formula, symmetry, method, computed bandgap [eV], measured
MgSiAs2, C222, r2SCAN, 1.54, MgSiAs2 (I-42d): optical gap = 1.83 eV (at an unstated temperature)
orthorhombic Mn6FeAlSi2, "Cmcm, orthorhombic", r2SCAN, 0.00, -
Na4MoO4(SO4), F222, an optimally tuned hybrid with spin-orbit coupling, 7.68, -
cubic lithium monoboride, "Pn-3m, cubic", r2SCAN, 1.12, -
Rb2PdI2Br4, I4/mmm, HSE06, 1.06, -
2H-LiNbSe2, -, HSE06, 1.12, -
hexagonal CaCuSn, "P63/mmc, hexagonal", PBE, 0.00, -
RhSbAs, P21/c, r2SCAN, 0.41, "band gap = 0.4 eV (ceramic, 300 to 500 K, thermal gap, approximate, resistivity vs temperature)"
hexagonal CrNiAs, "P-62m, hexagonal", r2SCAN, 0.00, -
cubic Cs2BiCl6, "Fm-3m, cubic", r2SCAN+rVV10, 0.00, -
MgAs4, P41212, HSE06, 1.47, -
tetragonal La4Cu2O4Se3, "I4/mmm, tetragonal", HSE06, 2.78, -